Within r²SCAN, the neutral Au vacancy (next to 6 Au and 8 Zn) in NiAu$_4$Zn$_3$ in P4/mmm, no. 123 (supercell size: 32 atoms, reference: pure elements) is found to have a formation energy of 0.56 eV. A Zn-for-Fe substitution in tau4-FeAl$_3$Si$_2$ in Pbcn, no. 60 (x_Zn = 12.5%) was studied in GGA-PBEsol, where its density of states within about 0.4 eV of the Fermi level equals 0.262 states/eV per atom. Within PET-OMat-S (machine-learned potential), Fe$_5$CoPt$_4$ in Pmmm, no. 47 is found to have a bulk modulus of 161 GPa. Within HSE, a (11$\bar{2}$0)-oriented GaBNP surface in P3m1, no. 156 (thickness t = 4.8 Å) is found to have a calculated smallest direct gap of 2.294 eV. Within PET-OMAD-S (machine-learned potential), ordered Sn$_{0.5}$Ge$_{3.5}$C in I$\bar{4}$m2, no. 119 is found to have a bulk modulus of 87 GPa. Within r²SCAN, Cr$_3$GeC in Cmcm, no. 63 is found to have a density of states within about 0.4 eV of the Fermi level of 0.586 states/eV per atom, a spin polarisation near the Fermi level of 12.86 % and a largest spin moment on one atom of 1.649 μB. Within r²SCAN+D3(BJ)-ATM, Sb substituting for Se in MgCd3S2Se2 in Amm2 (1 in 8) (remark: doubtful) is found to have a net spin moment of the cell of 0.333 μB and a largest spin moment on one atom of 0.097 μB. Zr3Fe2Cu in P4/mmm was studied in N12, where its reflectance at 589 nm equals 56.06 %, its refractive index at 589 nm equals 3.351, its extinction coefficient at 589 nm equals 3.402, its refractive index at 193 nm equals 0.950 and its extinction coefficient at 193 nm equals 2.415. Within v2-sregTM, the neutral Ag vacancy in WPd$_2$Ag in P4/mmm, no. 123 (supercell of 32 atoms) is found to have a density of states within about 0.4 eV of the Fermi level of 0.584 states/eV per atom. Experimentally, bulk V2O5 (orthorhombic layered (Pmmn)) has an optical gap of 2.3 eV (single crystal, 300 K, transmission EELS). a (100)-oriented α-vanadium pentoxide surface in Pmmn, no. 59 (thickness t = 5.3 Å) was studied in HSEsol, where its calculated band gap equals 3.98 eV. BaAu$_6$Ge in R$\bar{3}$m, no. 166 was studied in HSE (remark: doubtful: it includes the strain energy of another functional's geometry), where its formation energy equals -0.26 eV/atom. Neutral Hf on the Ge site in HfRh$_6$Ge$_3$P in P$\bar{6}$m2, no. 187 (supercell size: 33 atoms, reference: pure elements) was studied in PET-OMAD-S (machine-learned potential), where its formation energy equals 0.80 eV.